First-principles data

Calculations on Cu2BaSiSe4 [I222] (+1.6% strain along the [100] axis, no transverse cell relaxation) with r2SCAN-L yield a computed min. direct gap of 0.996 eV. As measured, unstrained Cu2BaSiSe4 (P3221) has a band gap of 2.62 eV (powder).
Calculations on Pd2Te3 [R-3] with r2SCAN yield an average volume per atom of 24.5 Å³ per atom.
Calculations on YCsCl2Br2 [R3m] with GW (G0W0@PBE) yield a computed min. direct gap of 6.477 eV.
Calculations on In2Pd4Ti3ZrSb2 [C2] with PET-OMat-S (machine-learned potential) yield a bulk modulus of 115 GPa.
Calculations on Mg6Te5Se [C2/m] (+1.2% shear strain between [001] and [010]) with SevenNet-l3i5 (machine-learned potential) yield an E_strain of 0.311 meV per atom and a shearing stress of 0.324 GPa.
With r2SCAN, we obtain for tetragonal scheelite bismuth vanadium tetraoxide [I41/a] ((001) in-plane biaxial strain of +1.6%) an average volume per atom of 12.9 Å³ per atom. When unstrained BiVO4 (Pbcn) is measured, the volume is 13.51 Å³/atom (diffraction).
Calculations on Ti2TaSe4Te2 [P3m1] with rev-vdW-DF2 yield an average volume per atom of 24.2 Å³ per atom.
Calculations on PdUSb [P63/mmc] with PBEsol yield a magnetization M of 0.84 Bohr magnetons per atom.
Calculations on Ag5MgSr [I-4m2] ((001) in-plane biaxial strain of +0.5%) with HSE06 yield a computed energy band gap of 0.00 eV.
With mBJ, we obtain for Al4AsSb3 [Pc] a hole effective mass mh* harmonically averaged over directions of 0.270 mₑ.
Calculations on SnZrPtSe6 [P-31c] with r2SCAN+rVV10 yield an average volume per atom of 25.0 Å³ per atom.
With MVS, we obtain for Ag2BaGe2 [I4/mmm] (uniaxial [100] strain of +2.4%) a mean density of states in a window of roughly ±0.2 eV centred on EF of 0.368 states/eV per atom.
Calculations on SnZnPb2Te4 [P4/mmm] with PET-MAD-S 1.6 (machine-learned potential) yield a bulk modulus of 40 GPa.
With HSE06, we obtain for Pt2NiCo2 [R3m] (same cell size and shape as Co2NiAl2) a magnetization M of 1.22 Bohr magnetons per atom.
With PET-OMat-S (machine-learned potential), we obtain for SnInCu2 [Amm2] a lowest zone-center optical phonon frequency (negative if imaginary) of 77.51 cm⁻¹.
With BLYP, we obtain for LiAgAl2Se4 [I-42m] (remark: doubtful) a hole effective mass mh* harmonically averaged over directions of 0.977 mₑ.